DFT results

Calculations on KLiFeO(PO4) (space group P21) with DFT-r2SCAN yield a maximum atomic magnetic moment μ_max of 3.52 μ_B, a spontaneous magnetization of 0.00 T and an E(lowest non-FM order) − E(FM) of -334 meV per magnetic atom.
Calculations on K2PtF6 (space group P-3m1) with DFT-r2SCAN yield a ΔH_f of -2.4 eV/atom. Experimentally, it has a formation enthalpy of -2055 kJ/mol (at 298 K, by solution calorimetry).
With DFT-r2SCAN, we obtain for CaO6 (space group Fddd) an atomic volume of 15 A^3/atom.
Calculations on monoclinic Mn2CoGe2 (space group P21/m) with DFT-r2SCAN yield an atomic volume of 14 A^3/atom.
Calculations on rhombohedral Fe2Mo3O8 (space group R3m) with r2SCAN+U yield an atomic volume of 12 A^3/atom. When Fe2Mo3O8 (P63mc) is measured, the volume is 11.20 Å³/atom (diffraction).
With DFT-r2SCAN, we obtain for monoclinic LiAlVO3 (space group C2) a calculated density of 4.31 g/cm³, an energy above the convex hull of competing phases of 49 meV per atom and an atomisation energy per atom of 5.75 eV/atom.
With DFT-r2SCAN, we obtain for orthorhombic MoCoB (space group Pnma) a reaction exothermicity with solid iron of 0.44 eV/atom and a first-step mass gain due to Fe uptake of 16.9 %.
Calculations on rhombohedral LiLu2TaO6 (space group R3) with r2SCANh yield an atomic volume of 13 A^3/atom.
With r2SCANh, we obtain for orthorhombic BC8N (space group Imm2) a theoretical smallest direct gap of 2.04 eV, a calculated density of 3.52 g/cm³ and an energy above the convex hull of competing phases of 315 meV per atom.
Calculations on tetragonal NaMn2AsTe (space group I41md) with r2SCAN+rVV10 yield a maximum atomic magnetic moment μ_max of 3.99 μ_B, a spontaneous magnetization of 0.00 T and an E(lowest non-FM order) − E(FM) of -430 meV per magnetic atom.
With DFT-PBE, we obtain for cubic Nb9Ru7 (space group Pm-3m) a shear modulus of elasticity of 27.9 GPa and an elastic modulus of 80 GPa.
Calculations on trigonal ZrTi2S6 (space group P-31m) (start: r²SCAN) with G₀W₀@r2SCAN yield a smallest direct quasiparticle gap from G0W0 on top of r2SCAN of 1.43 eV and an energy of the minimum direct gap above E_g in r²SCAN-based G₀W₀ of 0.34 eV.
With r2SCAN+rVV10, we obtain for tetragonal Mn2Ni3P3 (space group I4/mmm) an atomic volume of 13 A^3/atom.
With DFT-r2SCAN, we obtain for ScCoGe (space group Pnma) a shear modulus of elasticity of 77 GPa and an elastic modulus of 196 GPa.
Calculations on tetragonal CdZnSiTe4 (space group I-4) with HSEsol yield a magnetic moment of 0.0 μ_B/atom.
With DFT-r2SCAN, we obtain for hexagonal KCaSb (space group P63/mmc) a ΔH_f of -0.9 eV/atom.
Calculations on tetragonal YCo3Si (space group P4mm) with DFT-r2SCAN yield a calculated density of 6.50 g/cm³, an energy above the convex hull of competing phases of 117 meV per atom, an atomisation energy per atom of 4.91 eV/atom and an electronic DOS g(E_F) of 0.69 per eV per atom.
With DFT-r2SCAN, we obtain for triclinic Ca2MnSbO6 (space group P-1) a theoretical smallest direct gap of 1.16 eV.
Calculations on Rh3PS4 (space group Cc) with DFT-r2SCAN yield a ΔH_f of -0.7 eV/atom.
Calculations on monoclinic Eu3PI3 (space group Cc) with r2SCAN+rVV10 yield a magnetic moment of 3.0 μ_B/atom.
With r2SCAN+U, we obtain for cubic Ba2MnPoO6 (space group Fm-3m) an atomic volume of 14 A^3/atom.
With DFT-r2SCAN, we obtain for hexagonal Gd3RhIr2Sn3 (space group P-62m) a compression modulus of 122 GPa.
With DFT-r2SCAN, we obtain for monoclinic Sr4CuO5 (space group P21/m) a ΔH_f of -2.5 eV/atom.
Calculations on monoclinic Sr2YAgSe4 (space group C2/m) with DFT-r2SCAN yield a calculated density of 5.22 g/cm³, an energy above the convex hull of competing phases of 57 meV per atom and an atomisation energy per atom of 4.44 eV/atom.